Ag2LuGaSe2Te2 in No. 5 was studied in r²SCAN, where its minimum optical phonon frequency ω_min at the Γ point (imaginary modes negative) equals 19.67 cm^-1.

In6PSb5 in C222 (+2.25% shear strain between [100] and [010]) was studied in r²SCAN (remark: without LO-TO splitting), where its highest Γ-point phonon frequency equals 287 cm^-1.

Within DD-r2SCANH, CdZn2O3 in P63mc (on the lattice of MgZn2O3) is found to have a calculated bandgap of 2.11 eV.

YLu3Zr2P6 in No. 38 was studied in PET-OMat-S (machine-learned potential), where its modulus of rigidity (Hill average) equals 66.65 GPa, its VRH Young's modulus equals 164.0 GPa, its highest Gamma-point phonon wavenumber of the calculated cell equals 329.0 cm^-1, its energy relative to the composition-weighted average of Y2ZrP3 and Lu2ZrP3 in their I4/mmm forms equals 2.684 meV/atom, its VRH Poisson's ratio equals 0.230 and its longitudinal sound velocity vl (polycrystalline) equals 5.336 km/s.

HgAu5Cu2 in No. 139 was studied in MACE-MPA-0 (machine-learned potential), where its formation energy per atom equals 0.03 eV per atom.

RbBiIn2Cl6 in No. 146 was studied in GGA-PBEsol (remark: without LO-TO splitting), where its highest Γ-point phonon frequency equals 242 cm^-1.

MgPtPd2 in No. 123 was studied in optPBE-vdW, where its calculated bandgap equals 0.00 eV.

InAl2N3 in No. 119 (+3% [110] uniaxial strain) was studied in r²SCAN, where its strain energy equals 5.580 meV/atom and its uniaxial normal stress (compression negative) equals 5.313 GPa.

Li2RaPbSe4 in No. 121 was studied in r²SCAN (remark: doubtful), where its mean high-frequency relative permittivity equals 6.055 and its static refractive index n(0) averaged over directions equals 2.461.

Within r²SCAN, LaScO3 in R-3 is found to have a formation energy per atom of -3.70 eV per atom.

Within DD-r2SCANH, TiSn3S8 in R-3m is found to have a calculated bandgap of 1.54 eV.

Within PET-OMat-S (machine-learned potential), Hf2SnSb3 in No. 115 (remark: without LO-TO splitting) is found to have a highest Γ-point phonon frequency of 186 cm^-1.

Within HISS, Sr2LaNi in No. 99 (lattice parameters set to Ca2LaNi values) is found to have an electronic DOS in a window of about ±0.2 eV centered on the Fermi energy of 0.761 states/eV per atom and a mean Fermi speed of 3.037 10⁵ m/s.

Ta2Al3Pb in No. 69 was studied in rVV10, where its formation energy per atom equals 0.20 eV per atom.

Within r²SCAN, BaInP in No. 156 is found to have a formation energy per atom of -0.83 eV per atom.

Within mBJ, disilver selenide in No. 62 is found to have a calculated direct gap Eg,dir of 0.315 eV. In experiments on Ag2Se (P212121), the band gap is 0.2 eV (polycrystal).

V3S4Se2 in No. 156 was studied in r2SCAN+D3(BJ), where its formation energy per atom equals -1.01 eV per atom.

CaRuO4 in No. 88 (+0.5% (001) biaxial strain) was studied in r2SCAN+rVV10, where its max. atomic spin moment ms equals 0.904 Bohr magnetons, its strain energy equals 0.364 meV/atom and its avg. in-plane stress (+ = tension) equals 0.918 GPa.

Within GGA-PBEsol, TiMo3B4 in No. 25 (lattice parameters set to TiNb3B4 values) is found to have an electronic DOS in a window of about ±0.2 eV centered on the Fermi energy of 0.428 states/eV per atom.

Within PET-OMat-S (machine-learned potential), TiVPd2Si4 in No. 123 is found to have an elastic stiffness coefficient c44 of 36.54 GPa, a VRH Poisson's ratio of 0.407, a longitudinal sound velocity vl (polycrystalline) of 5.504 km/s, a polycrystalline transverse sound velocity of 2.177 km/s and an elastic-constant Debye temperature TD of 305.7 K.

Hf2ZrS3Te3 in No. 156 was studied in AM05+SOC, where its electronic DOS in a window of about ±0.2 eV centered on the Fermi energy equals 0.320 states/eV per atom.

Within SevenNet-0 (machine-learned potential), KGeO3 in P4mm (remark: doubtful: the cell is unstable against strain in DFT) is found to have a modulus of rigidity (Hill average) of 20.40 GPa, a VRH Young's modulus of 55.84 GPa, an elastic stiffness coefficient c11 of 134.7 GPa, an elastic stiffness coefficient c12 of 79.08 GPa, an elastic stiffness coefficient c13 of 39.64 GPa and an elastic stiffness coefficient c33 of 85.16 GPa.

InS in I4/mmm was studied in r2SCAN+D3(BJ), where its crystallographic density Dx equals 5.548 g/cm³, its avg. NN distance rNN equals 2.521 angstrom, its lattice constant a equals 3.960 angstrom, its c-axis length equals 11.22 angstrom and its shortest interatomic distance involving In equals 2.521 angstrom. Experimentally, InS (Pnnm) has a density of 5.18 g/cm³.

BaPd4O8 in R-3m (on the lattice of BaNi4O8) was studied in PBEsol+DMFT (remark: doubtful: differences from other cells or methods may come from unequal k-meshes, smearings or other settings), where its calculated bandgap equals 0.00 eV.

Within GGA-PBEsol, BaZrN2O8 in No. 164 (remark: doubtful) is found to have a hole effective mass (harmonic mean over directions) of 2.353 m0.

GaAl3As4 in P3m1 was studied in rev-vdW-DF2, where its volume equals 23.3 Å³ per atom.

D022 NbPd3 was studied in optB86b-vdW, where its volume equals 15.2 Å³ per atom. Experiment gives NbPd3 (I4/mmm) a volume of 14.90 Å³/atom (diffraction).

YCuSnS3 in P21/m was studied in SG4, where its formation energy per atom equals -1.07 eV per atom.

wurtzite AlP in P63mc was studied in HSE, where its calculated bandgap equals 2.67 eV. When AlP (cubic, F-43m) is measured, the band gap is 2.4 eV (298 K).

MgLi2SiTe4 in No. 121 (-2% [100] uniaxial strain) was studied in r²SCAN, where its c-axis length equals 12.70 angstrom, its crystallographic density Dx equals 3.957 g/cm³, its avg. NN distance rNN equals 2.615 angstrom, its shortest center-to-vertex distance in the Li coordination polyhedron equals 2.728 angstrom, its longest Li bond length in the first coordination shell equals 2.732 angstrom and its mean lateral strain ε_lat equals 0.816 %.

lutetium orthotantalate in No. 13 (+0.8% [010] uniaxial strain) was studied in PET-MAD-S 1.6 (machine-learned potential), where its minimum optical phonon frequency ω_min at the Γ point (imaginary modes negative) equals 94.96 cm^-1.

Within GGA-PBEsol, CaAlGa3O7 in No. 1 (+1% [010] uniaxial strain) (remark: without LO-TO splitting) is found to have a highest Γ-point phonon frequency of 852 cm^-1.